Simulation summary

At the r²SCAN level, elemental manganese (space group #217) shows a cell volume per atom of 14.3 A^3/atom. In experiments on Mn (I-43m), the volume is 12.20 Å³/atom (diffraction).

At the r²SCAN level, a Li2Mg3Si2(11-20) slab (space group #166) shows an E_vac − EF of 3.59 eV.

At the HSE level, KZnP (space group P63/mmc) shows a theoretical smallest direct gap of 1.67 eV.

At the HSE level, Cu2BeGeS4 (space group #82) shows a theoretical smallest direct gap of 2.33 eV and a theoretical Eg (with SOC) of 2.19 eV.

According to r2SCAN+rVV10, PbSiTe3 (space group #162) has an enthalpy of formation of -0.20 eV/atom.

At the the RPA on the bulk modulus (on r2SCAN's orbitals) level, AgCdAlTe3 (space group #8) shows a bulk modulus K calculated within the RPA of 47.4 GPa.

According to r²SCAN, PbNbF6 (space group #12) has an enthalpy of formation of -2.98 eV/atom.

At the r2SCANh level, V3MoO6 (space group #146) shows an enthalpy of formation of -2.57 eV/atom.

At the r2SCAN+rVV10 level, InAsTe (space group Pnma) shows a bulk modulus of 23 GPa.

At the r²SCAN level, CaLa2Ag4Al7 (space group #71) shows a cell volume per atom of 20.9 A^3/atom.

According to an optimally tuned hybrid (PBE-based, with a spin-orbit correction), Cu2BeGeSe4 (space group #82) has an excess of the minimum direct energy gap over Eg as predicted by the optimally tuned hybrid of 0.09 eV.

At the r²SCAN level, AgCr2S4 (space group Fd-3m) shows a magnetic moment per atom of 0.73 Bohr magnetons per atom.